At the rVV10 level, CH8N4O4Te in P-1 (+2% biaxial strain in the (100) plane, other dimensions held) shows a computed E_g^dir of 2.553 eV. At the HSE06@PBE level, Ga2Al4P5As in Cm (+3% biaxial strain in the (001) plane, other dimensions held) shows a computed E_g^dir of 2.463 eV. According to r²SCAN+D3(BJ), face-centered cubic Ar (+0.8% biaxial strain in the (111) plane) has a computed E_g^dir of 9.557 eV. Measurements on unstrained Ar (Fm-3m) find a band gap of 14.2 eV (exciton series limit in absorption and reflection). At the HSE06 level, PbZrO3 in #167 shows a computed E_g^dir of 3.826 eV and a median energy of optical excitations of 7.737 eV. According to HSE06+D3, montroydite (HgO) in #62 (-1.6% biaxial strain in the (010) plane) has a computed E_g^dir of 3.109 eV, a hole conductivity effective mass (directional harmonic mean) of 1.254 m₀, a strain energy per atom of 2.866 meV atom⁻¹ and an average in-plane stress (tensile positive) of -1.592 GPa. According to optPBE-vdW, Pb2CdSnSe4 in #156 (on the lattice of Pb2CdZnSe4) has a computed E_g^dir of 1.038 eV. According to LDA, WAlO4 in #12 has a computed E_g^dir of 1.092 eV. At the HISS level, K5AgO2Se in #123 shows a computed E_g^dir of 3.468 eV, a hole conductivity effective mass (directional harmonic mean) of 1.672 m₀, a G_H of 12.10 GPa, an E_VRH of 31.55 GPa, a C11 of 49.06 GPa and a C12 of 8.87 GPa. According to B3LYP, KAsSe3 in #71 has a computed E_g^dir of 1.470 eV. According to HSE06@PBE, PbMgS2 in #156 (on the lattice of PbCdS2) has a computed E_g^dir of 2.587 eV. At the PBEsol+D3(BJ) level, wurtzite ZnS in P63mc shows a computed E_g^dir of 1.980 eV. When it is measured, the band gap is 3.91 eV (2H, 2 K, gap at Gamma). At the sX-LDA level, CN2OSe2 in #19 (at 4 GPa) shows a computed E_g^dir of 1.229 eV.